Computed values

At the r2SCAN meta-GGA level, EuScIr₄ (space group F-43m) shows an enthalpy of formation of -0.66 eV/atom.
According to DFT (PBEsol), MgVO₃ (space group R-3) has a net magnetic moment μ of 0.20 μB/atom.
According to HSE06 hybrid DFT, Cs₂SrF₄ (space group I4/mmm) has a calculated direct band gap of 7.72 eV.
According to r2SCAN meta-GGA, LiV₄C₄ (space group I4/m) has a volume per atom of 10.2 Å³ per atom.
At the r2SCAN meta-GGA level, K₂InBi (space group C2/c) shows an enthalpy of formation of -0.38 eV/atom.
At the DFT (PBE) level, Ca₂Be(N₃)N₂ (space group R-3m) shows a calculated band gap of 0.00 eV.
At the r2SCAN meta-GGA level, Sc₂Co₃Si (space group P6₃/mmc) shows a volume per atom of 13.8 Å³ per atom. As measured, Sc2Co3Si (P63/mmc) has a volume of 13.96 Å³/atom (diffraction).
At the HSEsol level, NaLiGa₂S₄ (space group I-4) shows a net magnetic moment μ of 0.00 μB/atom.
At the r2SCAN+U level, CoAsO4 (space group P2/c) (no spin) shows an elastic shear modulus of 160 GPa and a Young modulus of 396 GPa.
At the HSE06 with spin-orbit coupling level, CsRbPt (space group Pnma) shows a HSE06 band gap including spin-orbit coupling of 2.04 eV, a VB-edge spin splitting Δ_v from HSE06 of 0.000 meV, a Rashba parameter at the valence band maximum (HSE06) of 0.00 eV Å, a HSE06 spin splitting at the conduction band minimum of 0.000 meV, a Rashba spin-orbit coupling parameter at the bottom of the conduction band in HSE06 of 0.00 eV Å and a valley splitting energy at the top of the valence band with the HSE06 hybrid functional of 0.000 meV.
At the r2SCAN meta-GGA level, Ca5NiZn2 (space group Fmmm) shows a volume per atom of 27.8 Å³ per atom.
At the r2SCAN meta-GGA level, Rh₂TlGa (space group P6₃/mmc) shows a B_0 of 143 GPa.
According to HSE06 hybrid DFT, LiCoCl4 (space group P2/c) has a calculated direct band gap of 2.72 eV.
According to DFT (PBE), BaRu₂O₆ (space group P-31m) has a net magnetic moment μ of 0.00 μB/atom.
At the r2SCAN+rVV10 level, iodosyl sulfate (space group C2/c) shows an enthalpy of formation of -0.72 eV/atom.
At the r2SCAN meta-GGA level, VNiSn (space group P6₃/mmc) shows an enthalpy of formation of -0.14 eV/atom.